DFT results

| formula | symmetry | system | experiment | functional | remark | result |
|---|---|---|---|---|---|---|
| Ir₃PtCoNi | Pm, monoclinic | (1,1) superlattice | - | HSE06 | doubtful: the cells may be in different spin or electronic states, so their differences needn't come from the stated change | spin polarisation in the vicinity of the Fermi level 1.43 %; largest atomic spin magnetic moment 2.396 Bohr magnetons |
| Pt₂Co₃Cu₃ | R3̄m, rhombohedral | (2,2) superlattice | - | PBEsol | - | spin polarisation in the vicinity of the Fermi level -45.48 %; largest atomic spin magnetic moment 1.725 Bohr magnetons |
| NdReGe | P4/nmm, tetragonal | - | - | PBEsol | - | spin polarisation in the vicinity of the Fermi level 63.41 %; largest atomic spin magnetic moment 3.065 Bohr magnetons |
| inverse Heusler Mn2CoGe | F-43m | - | - | optB86b-vdW | doubtful: the average over energy may be far from the value at the Fermi level itself, and can even change the other way | spin polarisation in the vicinity of the Fermi level 63.06 % |
| Mn₂Fe₄SnSi | P4/nmm, tetragonal | (2,2) superlattice | - | r2SCAN | doubtful: the average over energy may be far from the value at the Fermi level itself, and can even change the other way | spin polarisation in the vicinity of the Fermi level -23.67 % |
| Ti3Pb | Pm-3n | - | - | r2SCAN | - | spin polarisation in the vicinity of the Fermi level -1.87 %; largest atomic spin magnetic moment 0.921 Bohr magnetons |
| Nb2V2CrMoAl2 | Pm | 1 + 1 superlattice | - | r2SCAN | doubtful | spin polarisation in the vicinity of the Fermi level 0.20 %; largest atomic spin magnetic moment 2.236 Bohr magnetons |
| Er₂BiSe | R3̄m, rhombohedral | - | - | PBEsol | - | spin polarisation in the vicinity of the Fermi level -92.21 %; largest atomic spin magnetic moment 2.419 Bohr magnetons |
| samarium oxide bromide | P4/nmm, tetragonal | - | - | OFR2 | - | spin polarisation in the vicinity of the Fermi level 99.99 %; largest atomic spin magnetic moment 4.841 Bohr magnetons |
| Heusler MnFe₂Si | - | - | - | PBEsol | doubtful: the average over energy may be far from the value at the Fermi level itself, and can even change the other way | spin polarisation in the vicinity of the Fermi level 84.11 % |
| Mn₂Ga₂Se₅ | - | sheet, 2L, θ = 180°, Se aligned over a deeper Se atom | - | r2SCAN+rVV10 | doubtful | spin polarisation in the vicinity of the Fermi level 73.55 % |
| IrCoGe | P4/nmm, tetragonal | - | - | r2SCAN | - | spin polarisation in the vicinity of the Fermi level -65.49 %; largest atomic spin magnetic moment 1.581 Bohr magnetons |
| Li2Au2Ni | Pmmn | 2 + 2 superlattice | - | r2SCAN | - | spin polarisation in the vicinity of the Fermi level -37.33 % |
| SrCo₂Ga | Pmmn, orthorhombic | - | - | optB88-vdW | - | spin polarisation in the vicinity of the Fermi level -39.42 %; largest atomic spin magnetic moment 1.212 Bohr magnetons |
| KErO₂ | R3̄m, rhombohedral | - | - | PBEsol | - | spin polarisation in the vicinity of the Fermi level -100 %; largest atomic spin magnetic moment 2.808 Bohr magnetons |
| MnCo3 | P4/mmm | - | Co0.75Mn0.25 (alloy, Fm-3m): ordered moment 0.6 μB (for Co, average moment) | PBEsol | - | spin polarisation in the vicinity of the Fermi level -22.14 %; largest atomic spin magnetic moment 2.809 Bohr magnetons |